spodiosite-type Ca2(AsO4)Cl; r2SCAN meta-GGA (remark: without LO-TO splitting); highest-frequency Γ mode without LO–TO splitting: 877 cm^-1
NbOF3 [Cmcm, No. 63]; r²SCAN+rVV10 (remark: without LO-TO splitting); highest-frequency Γ mode without LO–TO splitting: 950 cm^-1
Cr3O8 [C2/m]; r²SCAN+U+rVV10 (remark: without LO-TO splitting); highest-frequency Γ mode without LO–TO splitting: 1066 cm^-1
SrCr4Se8 [R-3m, No. 166]; r²SCAN+rVV10 (remark: without LO-TO splitting); highest-frequency Γ mode without LO–TO splitting: 270 cm^-1
MnSiF6 [R-3]; r²SCAN+U (remark: without LO-TO splitting); highest-frequency Γ mode without LO–TO splitting: 707 cm^-1
Mg2NbMoO6 [R3, No. 146]; r²SCAN+U (remark: without LO-TO splitting); highest-frequency Γ mode without LO–TO splitting: 753 cm^-1
brownmillerite Ca2Cr2O5; r²SCAN+U (remark: without LO-TO splitting); highest-frequency Γ mode without LO–TO splitting: 800 cm^-1
La2Si2O7 [P1, No. 1]; r2SCAN meta-GGA (remark: without LO-TO splitting); highest-frequency Γ mode without LO–TO splitting: 1002 cm^-1
hexagonal Ni2In [P63/mmc]; r2SCAN meta-GGA (remark: has imaginary modes; without LO-TO splitting); highest-frequency Γ mode without LO–TO splitting: 252 cm^-1
BiSbTe3 [P2/m, No. 10]; r²SCAN+rVV10 (remark: without LO-TO splitting); highest-frequency Γ mode without LO–TO splitting: 161 cm^-1; vs measured: BiSbTe3 (alloy, R-3m): highest zone-centre phonon = 155.5 cm⁻¹ (Raman)
Sr3Mn2O8 [R-3m]; r²SCAN+U (remark: has imaginary modes; without LO-TO splitting); highest-frequency Γ mode without LO–TO splitting: 871 cm^-1
Bi4GeS7 [P-3m1, No. 164]; r²SCAN+rVV10 (remark: has imaginary modes; without LO-TO splitting); highest-frequency Γ mode without LO–TO splitting: 274 cm^-1